GGA-PBE predicts that GdAgGe (space group P-62m) has a length of lattice vector a of 7.231 Å and a c of 4.266 Å. When it is measured, a = 7.17, c = 4.241 Å (hexagonal ZrNiAl-type, single crystal, 300 K, powder XRD).